ZnPtMg2 (space group P63/mmc) by r²SCAN+D3(BJ)-ATM => atomic volume 17.4 A^3/atom
L12 TiCo3 (space group Pm-3m), -1.2% biaxial strain in the (111) plane by MEAM (force field) => atomic volume 11.5 A^3/atom [experiment: unstrained TiCo3 (Pm-3m): volume = 11.38 Å³/atom (diffraction)]
ordered Ba0.5Sr0.5O2 (space group Cmmm), (100) biaxial strain, ε = -0.5% by DFT-PBEsol => atomic volume 14.9 A^3/atom
Zr6N (space group P-31m) by optB88-vdW => atomic volume 20.5 A^3/atom
NiHfP (space group P63/mmc) by DFT-HSE06 => atomic volume 14.3 A^3/atom
Cd2TlMn3Ti6 (space group Cmmm) by DFT-HSE06 => atomic volume 15.8 A^3/atom
tetragonal dimolybdenum nitride by PET-OMat-S (machine-learned potential) => atomic volume 12.1 A^3/atom [experiment: volume = 11.76 Å³/atom (diffraction)]
Ti2HfN2 (space group Immm), external pressure of 7.5 GPa by DFT-PBEsol => atomic volume 11.7 A^3/atom
Al5GaSbAs5 (space group P3m1), (0001) biaxial strain, ε = -4.5% by WC => atomic volume 22.3 A^3/atom
VTaGe (space group P4/nmm) by r²SCAN+D3(BJ) => atomic volume 14.9 A^3/atom
indium oxide (space group C2/m) by DFT-r2SCAN => atomic volume 12.2 A^3/atom [experiment: In2O3 (R-3c): volume = 12.61 Å³/atom (diffraction)]
ZnCdGe2As4 (space group I-4) by DFT-PBEsol => atomic volume 23.7 A^3/atom
ScSbS2F2 (space group Pmn21) by SevenNet-l3i5+D3(BJ) (machine-learned potential) => atomic volume 20.0 A^3/atom
Sc4Ga3Si5 (space group Cm) by PET-OMat-S (machine-learned potential) => atomic volume 17.4 A^3/atom
GaRbPH (space group P3m1) by DFT-r2SCAN => atomic volume 21.3 A^3/atom
BaKSb (space group F-43m) by r²SCAN-L => atomic volume 46.0 A^3/atom
SnSr2I6 (space group C2/m), (001) biaxial strain, ε = +3% by DFT (LDA) => atomic volume 41.8 A^3/atom
Nb2V3Al (space group R-3m), +1.2% biaxial strain in the (11-20) plane by DFT-PBEsol => atomic volume 15.0 A^3/atom
CdBe3S2Te2 (space group Pm) by DFT-PBEsol => atomic volume 20.5 A^3/atom
cesium hexachloroplatinate (space group Fm-3m) by PET-MAD-S 1.6 (machine-learned potential) => atomic volume 30.7 A^3/atom [experiment: volume = 29.41 Å³/atom (diffraction)]
SnCu2Te3 (space group Imm2) by DFT-PBEsol => atomic volume 28.0 A^3/atom
Mo2Ru4CuAl (space group R-3m) by MACE-MPA-0 (machine-learned potential) => atomic volume 14.1 A^3/atom
YAsV2O8 (space group I-4m2) by rev-vdW-DF2+U => atomic volume 12.9 A^3/atom
Zn4Pd6TiHf (space group I4/mmm) by DFT-PBEsol => atomic volume 14.5 A^3/atom